1. Ni$_{2}$GeSi (#25), (110) surface, 6.9 Å slab: r²SCAN E$_{vac}$ − E$_{F}$ 4.79 eV
2. LiNbO3-type lithium tantalate, neutral $\mathrm{V_{O}}$ defect, 40-atom host supercell: HSE06@PBE calculated largest eigenvalue gap in the neighborhood of the Fermi level 3.946 eV, calculated electronic gap between occupied and empty levels 1.279 eV [measured: undoped LiTaO3 (R3c): band gap = 4.7 eV]
3. ZrW$_{2}$TiC$_{4}$ (#12), (010) surface, 4.7 Å slab: GGA-PBE E$_{vac}$ − E$_{F}$ 4.05 eV
4. TiS$_{2}$ (titanium disulfide) (#164): RPBE (remark: doubtful: it includes the strain energy of another functional's geometry) formation energy -1.13 eV per atom [measured: formation enthalpy = -407 kJ/mol, or -1.406 eV/atom (powder, thermochemical tables of Kubaschewski et al.)]
5. γ-indium monoselenide (#160), free-standing 2D crystal, 3-layer: optB88-vdW electron effective mass m* 0.14 m0
6. CuFeHf$_{2}$O$_{6}$ (#146), neutral $\mathrm{Hf_{i}}$ defect, 40 atoms per supercell, pure elements as reference: GGA-PBE formation energy E$_{f}$ -3.72 eV
7. In4TeSe2S (Pm): PBE0@PBE calculated direct band gap 1.564 eV
8. Ga$_{2}$TeSe (#160), free-standing 2D crystal, 2-layer: r²SCAN (remark: doubtful) CBM depth below vacuum 3.72 eV
9. Cd$_{3}$Hg$_{3}$SSe$_{5}$ (#156), $\mathrm{Br_{Se}}$ defect (site 3 of 5), 1 out of 15: r²SCAN substitutional energy 0.20 eV
10. In4GaSbAs4 (Imm2): GGA-PBE (remark: doubtful: it includes the strain energy of another functional's geometry) formation energy -0.21 eV per atom
11. HgSb$_{4}$ (#14), (001) surface, 9.5 Å slab: PET-OMAD-S (machine-learned potential) γ$_{surf}$ 0.34 J/m2
12. FeAl (iron monoaluminide), (110) slab, ~8 Å thick, outermost Al replaced by Ti: LDA net spin moment 0.30 μB/atom
13. Ag$_{4}$I$_{3}$Br (#221): GFN1-xTB (tight binding) Voigt–Reuss–Hill shear modulus 15.12 GPa, Hill Young's modulus E$_{H}$ 41.77 GPa, highest phonon frequency at q = 0 for the cell used in the calculation 122.2 cm-1, mixing enthalpy with respect to Fm$\bar{3}$m AgBr and Fm$\bar{3}$m AgI -4.957 meV per atom, ν$_{H}$ 0.382, longitudinal wave speed c$_{L}$ in a polycrystal 3.454 km s⁻¹
14. cementite-type Pd$_{3}$P, (010) surface, 11.1 Å slab: r²SCAN E$_{vac}$ − E$_{F}$ 4.41 eV
15. WMoSi$_{4}$ (#123), (110) surface, 6.8 Å slab: PET-OMat-S (machine-learned potential) γ$_{surf}$ 2.04 J/m2
16. TiCuAl$_{4}$ (#38): SevenNet-l3i5 (machine-learned potential) formation energy -0.28 eV per atom